DFT results

Hf3TaN in Pm-3m was studied in SOGGA, where its lowest Γ-point phonon frequency excluding acoustic modes (imaginary reported as negative) equals 124.7 1/cm.
La2FeZnO6 in R-3 (under 20 GPa) was studied in PBEsol+SOC, where its electronic density of states near the Fermi level (within about 0.2 eV) equals 0.509 states/eV per atom, its largest on-site spin moment equals 1.643 μB and its maximum absolute local orbital moment equals 0.053 μB.
Within PET-OMAD-S (machine-learned potential), AuInTe2 in P1 (under biaxial strain of +1.6% in the (001) plane) is found to have a ΔE vs. the undeformed cell of 2.623 meV atom⁻¹ and a ⟨σ∥⟩ (tension positive) of 0.852 GPa.
WN2 in P-6m2 (+2.4% biaxial strain in the (10-10) plane, other dimensions held) was studied in r2SCAN+SOC, where its ΔE vs. the undeformed cell equals 34.08 meV atom⁻¹ and its ⟨σ∥⟩ (tension positive) equals 22.14 GPa.
Within SevenNet-0 (machine-learned potential), FeSi-type PtAl (remark: without LO-TO splitting) is found to have a highest phonon wavenumber at q = 0 (without LO–TO splitting) of 298 1/cm.
Within r2SCAN, Cd2HgS2Te in Imm2 is found to have an average electron effective mass of 0.06 mₑ.
Within PBEsol, Y2LaNi in P4mm is found to have an atomic volume of 26.1 Å³ per atom.
LiCaCoH6 in F-43m (under biaxial strain of +1% in the (110) plane) was studied in r2SCAN, where its ΔE vs. the undeformed cell equals 0.496 meV atom⁻¹ and its ⟨σ∥⟩ (tension positive) equals 0.906 GPa.
TiRu3 in P63/mmc was studied in PBEsol, where its atomic volume equals 13.8 Å³ per atom.
Within LDA, La2GaFeO6 in R-3 (remark: not the ground state) is found to have a magnetic moment per atom of 0.50 μ_B/atom.
Li2TiO3 (lithium metatitanate) in Cmmm (same cell size and shape as Li2ZrO3) was studied in HSE06, where its average nearest-neighbour interatomic distance equals 2.062 Å and its average Ti-site bond length (6 nearest neighbors) equals 2.051 Å.
Within r2SCAN+rVV10, B3 zinc oxide (-0.8% [110] uniaxial strain) is found to have a ΔE vs. the undeformed cell of 0.269 meV atom⁻¹ and a longitudinal stress in uniaxial tension (+) or compression (−) of -0.869 GPa.
BaSrTeBr2 in P2/m was studied in MACE-MPA-0+D3(BJ) (machine-learned potential), where its enthalpy of formation equals -2.15 eV atom⁻¹.
LiHS (lithium hydrosulfide) in Ama2 (same cell size and shape as LiHSe) was studied in PET-OMAD-S (machine-learned potential) (remark: doubtful: it relaxed to a cell whose proportions differ from the given one's by over 8%; without LO-TO splitting), where its highest phonon wavenumber at q = 0 (without LO–TO splitting) equals 2528 1/cm.
AgCu5Sn2 in Amm2 was studied in r2SCAN (remark: doubtful), where its electronic density of states near the Fermi level (within about 0.2 eV) equals 0.277 states/eV per atom.
MnPd in P4/mmm was studied in MACE-MPA-0 (machine-learned potential) (remark: doubtful: it relaxed to a cell whose proportions differ from the given one's by over 8%), where its enthalpy of formation equals -0.24 eV atom⁻¹.
Within PBEsol, BaPtZn2 in R-3m is found to have an electronic density of states near the Fermi level (within about 0.2 eV) of 0.547 states/eV per atom, a ⟨vF⟩ of 5.083 10⁵ m/s, an isotropic shear modulus μ (Hill approximation) of 18.13 GPa, a Hill-averaged Young's modulus of 49.55 GPa, a c11 of 132.8 GPa and a c12 of 67.15 GPa.
Within r2SCAN, ordered Ba2Sn0.5Si0.5Te4 in Pm is found to have an average electron effective mass of 0.59 mₑ.
Al4N3P in Pmm2 was studied in PBEsol+D3(BJ), where its calculated band gap Eg equals 0.00 eV.
Within PBEsol+D3, Al in Fm-3m (-1.2% uniaxial strain along [111]) is found to have an atomic volume of 15.8 Å³ per atom. Experimentally, unstrained Al (Fm-3m) has a volume of 16.60 Å³/atom (diffraction).
Within r2SCAN, WPt2Cu in P4/mmm is found to have a lowest Γ-point phonon frequency excluding acoustic modes (imaginary reported as negative) of 98.35 1/cm.
MgZrO3 (magnesium zirconate) in R3c was studied in PBEsol, where its lowest Γ-point phonon frequency excluding acoustic modes (imaginary reported as negative) equals 193.6 1/cm, its mean κ_lat (T = 300 K) equals 9.905 W/m·K, its lattice thermal conductivity perpendicular to the c axis at room temperature equals 9.710 W/m·K, its c-axis component of the lattice thermal conductivity tensor at room temperature equals 10.29 W/m·K and its directionally averaged lattice thermal conductivity at room temperature without isotope scattering equals 10.03 W/m·K.
SrAl2Se4 in P4/nbm was studied in MACE-MPA-0+D3(BJ) (machine-learned potential), where its enthalpy of formation equals -1.29 eV atom⁻¹.
ordered SrS0.8Te0.2 in I4/m was studied in r2SCAN, where its mean high-frequency relative permittivity equals 4.513, its directionally averaged long-wavelength refractive index equals 2.124 and its Δn (ne − no) equals 0.001.
Within rVV10, ordered WSe1.5Te0.5 in Cm (remark: doubtful: it relaxed to a cell whose proportions differ from the given one's by over 8%) is found to have an atomic volume of 22.8 Å³ per atom.
Within PET-OMAD-S+D3(BJ) (machine-learned potential), Sn2GeS2Se4 in P3m1 (remark: doubtful: it relaxed to a cell whose proportions differ from the given one's by over 8%) is found to have an atomic volume of 21.6 Å³ per atom.
Within PET-OMAD-S (machine-learned potential), Ga5PAsSb3 in R3m (+1.6% biaxial strain in the (10-10) plane) (remark: without LO-TO splitting) is found to have a highest phonon wavenumber at q = 0 (without LO–TO splitting) of 328 1/cm.
Within HSE06+D3(BJ), ordered PtSe1.5Te0.5 in P3m1 (under 0.5 GPa) is found to have a calculated band gap Eg of 0.00 eV.
ordered Hf0.5Ti1.5SiC3 in P3m1 (under biaxial strain of +0.75% in the (0001) plane) was studied in r2SCAN, where its unit-cell edge length a equals 3.311 Å, its c-axis lattice parameter equals 16.10 Å, its calculated density equals 4.894 g/cm³, its average nearest-neighbour interatomic distance equals 1.977 Å, its minimum distance from Hf to its nearest neighbors equals 2.096 Å and its distance from hafnium to the furthest atom in its first coordination sphere equals 2.206 Å.
Within HSE06, W3Ti in P4/mmm is found to have a calculated band gap Eg of 0.00 eV.
Within r2SCAN, MgCo2In in Fm-3m (remark: without LO-TO splitting) is found to have a highest phonon wavenumber at q = 0 (without LO–TO splitting) of 310 1/cm.
Within HSE12s, FeCo4Ge3 in P4/mmm is found to have a magnetic moment per atom of 1.41 μ_B/atom.